DFT results

| Crystal | Space group | Case | Functional | Remark | Result | experiment |
|---|---|---|---|---|---|---|
| Al$_2$RhCo | Imm2 | - | PBEsol | doubtful: the average over energy may be far from the value at the Fermi level itself, and can even change the other way | density of states within about 0.4 eV of the Fermi level 0.391 states/eV per atom | - |
| AuLiS$_2$ | Pnnm | - | MACE-MPA-0 (machine-learned potential) | - | volume 20.3 Å³/atom | - |
| YBaCuMnO5 | P4mm | - | PET-OMat-S (machine-learned potential) | - | bulk modulus 104 GPa | - |
| Al$_3$Ni$_2$Co$_2$ | R$\bar{3}$m | - | r²SCAN | doubtful: it includes the strain energy of another functional's geometry | formation energy -0.09 eV/atom | - |
| CrCuAsI | R3m | +3% equibiaxial strain in (0001) | PBE | - | volume 23.5 Å³/atom | - |
| TaP | P-6m2 | -1.2% biaxial strain in the (0001) plane | LDA | without LO-TO splitting | highest zone-center phonon 373 cm-1 | unstrained TaP (non-centrosymmetric body-centred tetragonal (NbAs type), I41md): highest zone-centre phonon = 410.9 cm⁻¹ (single crystal, 300 K, polarized micro-Raman) |
| BiP | P$\bar{6}$m2 | - | PBE | - | formation energy 0.26 eV/atom | - |
| VTaO$_5$ | Pmn2$_1$ | -3% equibiaxial strain in (100) | PBE | - | calculated smallest direct gap 1.835 eV | - |
| CrHf$_2$Ti$_3$N$_6$ | P$\bar{6}$ | - | MACE-MPA-0 (machine-learned potential) | - | lowest optical phonon at the zone centre (negative if imaginary) 107.3 cm⁻¹ | - |
| GeSc$_2$S$_2$Te$_2$ | R3m | - | rVV10 | - | hole mass (harmonic mean over directions) 0.294 m_e | - |
| NaBaIn3P4 | P-43m | - | PBE | - | density 3.878 g/cm³; mean distance to the nearest neighbour 2.695 Å; lattice constant a 6.457 Å; mean distance from the Ba site to its 4 nearest neighbours 2.982 Å | - |
| CuPt-ordered Ga$_{0.5}$Al$_{0.5}$As | R3m | - | PET-OMat-S (machine-learned potential) | - | shear modulus (Hill average) 39.63 GPa; Young's modulus (Hill average) 98.29 GPa; Poisson's ratio (Hill average) 0.240; Vickers hardness (empirical estimate) 5.984 GPa; longitudinal speed of sound in a polycrystal 5.177 km/s; transverse speed of sound in a polycrystal 3.028 km/s | - |
| YScO3 | R-3 | - | PBEsol | - | volume 12.8 Å³/atom | - |
| Gd2O3 | P-4m2 | - | PBEsol | - | volume 15.9 Å³/atom | Gd2O3 (Ia-3): volume = 15.80 Å³/atom (293 K, diffraction) |
| Mg$_2$CdSe$_3$ | P$\bar{3}$m1 | - | PET-OMat-S (machine-learned potential) | - | formation energy -0.97 eV/atom | - |
| Pt$_5$La | P6/mmm | [1$\bar{1}$00], [11$\bar{2}$0] shear strain component = +5.4% | PBE | doubtful | density of states within about 0.2 eV of the Fermi level 0.743 states/eV per atom | - |
| AlNbO4 | P21/c | - | MACE-MPA-0 (machine-learned potential) | - | volume 9.7 Å³/atom | - |
| eta2-CuAl | - | - | PBE | - | density of states within about 0.2 eV of the Fermi level 0.216 states/eV per atom | - |
| TeSe | P3$_2$21 | +0.8% equibiaxial strain in (0001) | PET-OMat-S+D3(BJ) (machine-learned potential) | - | lowest optical phonon at the zone centre (negative if imaginary) 43.71 cm⁻¹ | - |
| Ru2IrNiSi8 | P2/m | - | PBEsol | - | density of states within about 0.4 eV of the Fermi level 0.422 states/eV per atom | - |
| Li$_2$Ca | Fd$\bar{3}$m | at 1.5 GPa | PBE | - | volume 25.5 Å³/atom | Li2Ca (Fd-3m) at ambient pressure: volume = 28.94 Å³/atom (diffraction) |
| Al$_9$NiGd | P6$_3$/mmc | - | PBE+U | - | largest spin moment on one atom 6.980 μB | - |
| BiAgBa | P6$_3$/mmc | at 0.5 GPa | r²SCAN | - | volume 33.0 Å³/atom | BiAgBa (P63/mmc) at ambient pressure: volume = 32.17 Å³/atom (293 K, diffraction) |
| AlB$_4$N$_5$ | R3m | -2% equibiaxial strain in (10$\bar{1}$0) | GFN1-xTB (tight binding) | doubtful | hole mass (harmonic mean over directions) 2.803 m_e | - |